{"formula": "tetragonal NiAuSn4", "sg": "P4/mmm", "xc": "LDA", "calculated energy gap [eV]": 0.00}
{"formula": "A15 Ta3Au", "case": "uniaxial [001] strain of -0.5%", "observed": "unstrained Ta3Au (Pm-3n): volume 17.78 Å³/atom (diffraction)", "xc": "r2SCAN", "volume [Å³/atom]": 17.6}
{"formula": "HfZrSi2O8", "sg": "I-4m2", "xc": "LDA", "one-third of the trace of the high-frequency dielectric tensor": 4.071, "directionally averaged long-wavelength refractive index": 2.018, "birefringence Δn (n_e − n_o)": 0.053}
{"formula": "orthorhombic Mo3Ge2Si4", "sg": "C222", "xc": "HSE06", "calculated energy gap [eV]": 0.43}